We ran LAK on trigonal Ag1 F6 Ga1 Sn1 in P312 (constrained to the NaSnGaF6 lattice) and found that its calculated lowest direct band-gap energy E_dir is 3.344 eV.
We ran HISS on wolframite-type MgMoO4 (-3.6% (001) biaxial strain, out-of-plane dimension fixed) and found that its calculated lowest direct band-gap energy E_dir is 4.745 eV. As measured, unstrained MgMoO4 (C2/m) has a band gap of 4.97 eV (single crystal, optical absorption edge).
When monoclinic Cu1 H2 K1 in C2/m (+1% axial strain in the [001] direction) is calculated with optB88-vdW, the calculated lowest direct band-gap energy E_dir is 1.612 eV.
When tetragonal Ag2 Au1 Te4 Ti1 Tl1 in P-42m is calculated with mBEEF, the calculated lowest direct band-gap energy E_dir is 1.427 eV.
We ran Hartree-Fock on triclinic Ca2 O7 V2 in P-1 (+3% axial strain along [010] at fixed cross-section) and found that its calculated lowest direct band-gap energy E_dir is 13.39 eV. In experiments on unstrained Ca2 O7 V2 (P-1), the band gap is 2.67 eV (powder, UV-visible absorption edge).
When monoclinic Al1 Au2 In1 S2 Se2 in C2 (-3% equibiaxial strain in (010)) is calculated with r2SCANh, the calculated lowest direct band-gap energy E_dir is 2.868 eV.
We ran HSE06+D3(BJ) on monoclinic As4 Se3 Te3 in Cm (-3% (100) biaxial strain, out-of-plane dimension fixed) and found that its calculated lowest direct band-gap energy E_dir is 0.728 eV.
We ran HSE06 on monoclinic Au2 Ba4 O1 S7 Sr1 in Cm (+1.5% equibiaxial strain in (100)) and found that its calculated lowest direct band-gap energy E_dir is 1.123 eV.